{"formula": "BaAl2ZrO6", "sg": "P4/mmm", "xc": "MACE-MPA-0 (machine-learned potential)", "remark": "without LO-TO splitting", "highest-frequency Γ mode without LO–TO splitting [cm^-1]": 831}
{"formula": "AsTe", "sg": "Fm-3m", "case": "(001) biaxial strain, ε = -1%", "xc": "PBEsol", "remark": "without LO-TO splitting", "highest-frequency Γ mode without LO–TO splitting [cm^-1]": 160}
{"formula": "δ-NbN", "xc": "PBE", "remark": "without LO-TO splitting", "highest-frequency Γ mode without LO–TO splitting [cm^-1]": 372}
{"formula": "WMoO6", "sg": "Amm2", "case": "+1.5% uniaxial strain along [010]", "xc": "PBE", "remark": "without LO-TO splitting", "highest-frequency Γ mode without LO–TO splitting [cm^-1]": 946}
{"formula": "Ga2TeSe", "sg": "R3m", "xc": "MACE-MPA-0+D3(BJ) (machine-learned potential)", "remark": "without LO-TO splitting", "highest-frequency Γ mode without LO–TO splitting [cm^-1]": 264}
{"formula": "HfAl2BaO6", "sg": "P4/mmm", "xc": "PBE", "remark": "without LO-TO splitting", "highest-frequency Γ mode without LO–TO splitting [cm^-1]": 857}
{"formula": "Pb2MgS2Se", "sg": "P3m1", "xc": "PBEsol", "remark": "without LO-TO splitting", "highest-frequency Γ mode without LO–TO splitting [cm^-1]": 341}
{"formula": "Mo2Nb", "sg": "P-3m1", "case": "(0001) biaxial strain, ε = +3.6%", "xc": "r2SCAN", "remark": "without LO-TO splitting", "highest-frequency Γ mode without LO–TO splitting [cm^-1]": 214}
{"formula": "CdSe", "case": "2D sheet", "xc": "PBEsol", "remark": "without LO-TO splitting", "highest-frequency Γ mode without LO–TO splitting [cm^-1]": 160}
{"formula": "VWHfC3", "sg": "P-3m1", "case": "5 GPa", "xc": "PBE", "remark": "without LO-TO splitting", "highest-frequency Γ mode without LO–TO splitting [cm^-1]": 703}
{"formula": "B2 AuTi", "sg": "Pm-3m", "xc": "PBE", "remark": "without LO-TO splitting", "highest-frequency Γ mode without LO–TO splitting [cm^-1]": 126}
{"formula": "Cd5S3Se2", "sg": "R3m", "xc": "PBEsol", "remark": "without LO-TO splitting", "highest-frequency Γ mode without LO–TO splitting [cm^-1]": 289}
{"formula": "PbO", "case": "sheet, +2% uniaxial strain along a shortest lattice vector, other dimensions held", "xc": "r2SCAN", "remark": "without LO-TO splitting", "highest-frequency Γ mode without LO–TO splitting [cm^-1]": 540}
{"formula": "ordered BaSe0.5S0.5", "sg": "P4/mmm", "xc": "PBE", "remark": "without LO-TO splitting", "highest-frequency Γ mode without LO–TO splitting [cm^-1]": 140}
{"formula": "NbP", "sg": "I41md", "case": "uniaxial strain ε = +3% along [001]", "xc": "PBEsol", "remark": "without LO-TO splitting", "highest-frequency Γ mode without LO–TO splitting [cm^-1]": 380, "measured": "unstrained NbP (I41md): highest zone-centre phonon = 391 cm⁻¹ (single crystal, Raman at room temperature)"}
{"formula": "Sn3GeSi2", "sg": "P3m1", "xc": "SevenNet-l3i5 (machine-learned potential)", "remark": "without LO-TO splitting", "highest-frequency Γ mode without LO–TO splitting [cm^-1]": 335}
{"formula": "Fe2RuBiO6", "sg": "R3", "xc": "PET-OMat-S (machine-learned potential)", "remark": "without LO-TO splitting", "highest-frequency Γ mode without LO–TO splitting [cm^-1]": 517}
{"formula": "ordered NiGe0.25Si0.75", "sg": "R3", "xc": "MACE-MPA-0 (machine-learned potential)", "remark": "without LO-TO splitting", "highest-frequency Γ mode without LO–TO splitting [cm^-1]": 352}
{"formula": "AlB2-type TaB2", "xc": "PET-OMat-S (machine-learned potential)", "remark": "without LO-TO splitting", "highest-frequency Γ mode without LO–TO splitting [cm^-1]": 775}
{"formula": "δ-CuTi", "case": "uniaxial strain ε = +3.6% along [100]", "xc": "PBEsol", "remark": "without LO-TO splitting", "highest-frequency Γ mode without LO–TO splitting [cm^-1]": 241}
{"formula": "alpha-GeTe", "sg": "R3m", "case": "-1.5% biaxial strain in the (0001) plane", "xc": "PBEsol", "remark": "without LO-TO splitting", "highest-frequency Γ mode without LO–TO splitting [cm^-1]": 128, "measured": "unstrained GeTe (R3m): highest zone-centre phonon = 123 cm⁻¹ (Raman)"}
{"formula": "AlOs3YSi", "sg": "P63/mmc", "xc": "MACE-MPA-0 (machine-learned potential)", "remark": "without LO-TO splitting", "highest-frequency Γ mode without LO–TO splitting [cm^-1]": 359}
{"formula": "ZnSiCS", "sg": "P3m1", "case": "lattice parameters set to CdSiCS values", "xc": "MACE-MPA-0 (machine-learned potential)", "remark": "without LO-TO splitting", "highest-frequency Γ mode without LO–TO splitting [cm^-1]": 444}
{"formula": "InTe", "sg": "Fm-3m", "case": "at 2 GPa", "xc": "r2SCAN", "remark": "without LO-TO splitting", "highest-frequency Γ mode without LO–TO splitting [cm^-1]": 94}
{"formula": "ordered Ga0.5Al0.5N", "sg": "P3m1", "case": "0.5 GPa", "xc": "PBE", "remark": "without LO-TO splitting", "highest-frequency Γ mode without LO–TO splitting [cm^-1]": 687}
{"formula": "CdCuCo4O8", "sg": "F-43m", "xc": "CHGNet 0.3.0 (machine-learned potential)", "remark": "without LO-TO splitting", "highest-frequency Γ mode without LO–TO splitting [cm^-1]": 589}
{"formula": "KAgO", "sg": "F-43m", "xc": "WC", "remark": "without LO-TO splitting", "highest-frequency Γ mode without LO–TO splitting [cm^-1]": 264}
{"formula": "Pb4BeS4Se", "sg": "Cm", "xc": "PET-OMat-S (machine-learned potential)", "remark": "without LO-TO splitting", "highest-frequency Γ mode without LO–TO splitting [cm^-1]": 549}
{"formula": "TlCsF2", "sg": "P4/mmm", "xc": "PBEsol", "remark": "without LO-TO splitting", "highest-frequency Γ mode without LO–TO splitting [cm^-1]": 191}
{"formula": "t-HfO2", "case": "+1.5% (001) biaxial strain, out-of-plane dimension fixed", "xc": "PBEsol", "remark": "without LO-TO splitting", "highest-frequency Γ mode without LO–TO splitting [cm^-1]": 646, "measured": "unstrained HfO2 (P21/c): highest zone-centre phonon = 773 cm⁻¹ (Raman scattering)"}
{"formula": "K3Cl2Br", "sg": "P-3m1", "case": "(0001) biaxial strain, ε = -1%", "xc": "CHGNet 0.3.0 (machine-learned potential)", "remark": "without LO-TO splitting", "highest-frequency Γ mode without LO–TO splitting [cm^-1]": 112}
{"formula": "TaTi", "sg": "Cmmm", "case": "+3% (001) biaxial strain, out-of-plane dimension fixed", "xc": "PBEsol", "remark": "without LO-TO splitting", "highest-frequency Γ mode without LO–TO splitting [cm^-1]": 173}